Volume, by material and method

### C12H12N4S2 (P21/c)
| source | value | notes |
|---|---|---|
| r²SCAN+rVV10 | 10.18 Å³/atom | calculated |
| lab | 10.68 Å³/atom | 100 K, diffraction |

### barysilite (Pb8MnSi6O21)
| source | value | notes |
|---|---|---|
| r²SCAN+U | 14.93 Å³/atom | calculated |
| lab | 14.84 Å³/atom | diffraction |

### C5N5S3Cl (P21/c)
| source | value | notes |
|---|---|---|
| r²SCAN+rVV10 | 15.89 Å³/atom | calculated |
| lab | 16.60 Å³/atom | 293 K, diffraction |

### Ho(SeO3)Cl (Pnma)
| source | value | notes |
|---|---|---|
| r²SCAN | 18.29 Å³/atom | calculated |
| lab | 18.24 Å³/atom | 293 K, diffraction |

### C8H5F3N2O (P-1)
| source | value | notes |
|---|---|---|
| r²SCAN+rVV10 | 9.84 Å³/atom | calculated |
| lab | 10.94 Å³/atom | 295 K, diffraction |

### C6H16FeN2O6P2 (P-1)
| source | value | notes |
|---|---|---|
| r²SCAN+rVV10 | 9.19 Å³/atom | calculated |
| lab | 9.87 Å³/atom | 183 K, diffraction |

### C5H13NO7 (P21)
| source | value | notes |
|---|---|---|
| r²SCAN+rVV10 | 8 Å³/atom | calculated |
| lab | 8.33 Å³/atom | 120 K, diffraction |

### ThTi2O6 (C2/c)
| source | value | notes |
|---|---|---|
| r²SCAN | 12.17 Å³/atom | calculated |
| PET-MAD-S 1.6 (machine-learned potential) | 12.13 Å³/atom | calculated |
| HSE | 12.07 Å³/atom | calculated |
| GGA-PBE | 12.38 Å³/atom | calculated |
| GGA-PBEsol | 11.96 Å³/atom | calculated |
| lab | 12.11 Å³/atom | diffraction |
| lab | 12.07 Å³/atom | diffraction |

### C20H20N4 (P-1)
| source | value | notes |
|---|---|---|
| r²SCAN+rVV10 | 9 Å³/atom | calculated |
| lab | 9.86 Å³/atom | 293 K, diffraction |
| lab | 9.45 Å³/atom | 123 K, diffraction |

### C2H5LiS (P21/c)
| source | value | notes |
|---|---|---|
| r²SCAN+rVV10 | 10.63 Å³/atom | calculated |
| lab | 11.26 Å³/atom | diffraction |

### LiAgV2O4F4 (P2/c)
| source | value | notes |
|---|---|---|
| HSE06+D3 | 11.33 Å³/atom | calculated |
| r²SCAN | 11.41 Å³/atom | calculated |
| r²SCAN+rVV10 | 11.17 Å³/atom | calculated |
| lab | 11.51 Å³/atom | 100 K, diffraction |

### RbAuSe (Cmcm)
| source | value | notes |
|---|---|---|
| LDA | 29.22 Å³/atom | calculated |
| r²SCAN | 32.96 Å³/atom | calculated |
| MACE-MPA-0 (machine-learned potential) | 34.87 Å³/atom | calculated |
| GGA-PBEsol | 31.92 Å³/atom | calculated |
| GGA-PBE | 35.54 Å³/atom | calculated |
| lab | 31.76 Å³/atom | diffraction |